Calculated properties

orthorhombic Mn3Ga in Pmm2 by DFT-LDA -> density of states within about 0.2 eV of the Fermi energy 1.458 states/eV per atom, ⟨v_F⟩ 1.513 10⁵ m/s, DOS spin polarization near E_F 10.67 %, largest atomic spin magnetic moment 2.869 μB [expt.: Mn3Ga (I4/mmm): ordered moment 3 μB (powder, for Mn, neutron diffraction)]
tetragonal Ca4CuO5 in I4/m, on the lattice of Ca4AgO5 by r²SCAN -> net magnetic moment μ 0.1 μB/atom
Sn6Si3C in I-4m2, at 1 GPa by SG4 -> computed E_g 0.0 eV
rock-salt HgS by OFR2 -> volume 21 Å^3/atom [expt.: HgS (F-43m): volume 25.05 Å³/atom (diffraction)]
orthorhombic NiRhAl2 in Imm2 by r²SCAN -> volume 13 Å^3/atom
tetragonal Nb3Ru4Cu in I4/mmm by GGA-PBEsol -> lowest zone-center optical phonon frequency (negative if imaginary) 81.04 cm^-1
trigonal Sn3Ge12Si in P3m1 by GFN1-xTB (tight binding) (remark: without LO-TO splitting) -> maximum zone-center phonon frequency (no LO-TO splitting) 341 cm^-1
CoCu3Al3 in R3m by PET-OMat-S (machine-learned potential) -> arithmetic mean of the Voigt and Reuss shear moduli 46.35 GPa, Young's modulus (Voigt–Reuss–Hill average) 123.2 GPa, elastic stiffness c11 183.8 GPa, elastic stiffness c12 97.59 GPa, elastic stiffness c13 66.52 GPa, elastic stiffness c33 256.0 GPa
UPt2Sn in P63/mmc, +2.4% biaxial strain in the (0001) plane, other dimensions held by DFT-LDA -> computed E_g 0.0 eV [expt.: unstrained UPt2Sn (ZrPt2Al type, P63/mmc): band gap 0 eV (a metal, no gap)]
rhombohedral AuGaSTe in R3m by r2SCAN+D3(BJ) -> density 7.293 g/cc, mean NN distance 2.500 Å, a-axis length 4.192 Å, unit cell dimension c 19.13 Å
CsInI3 in R-3, -0.75% biaxial strain in the (0001) plane by r²SCAN -> volume 45 Å^3/atom
rhombohedral Ga2In5As2Sb5 in R3m by r²SCAN -> density 5.543 g/cc, mean NN distance 2.678 Å, a-axis length 4.465 Å, unit cell dimension c 76.62 Å, average distance from the In site to its 4 nearest neighbors 2.762 Å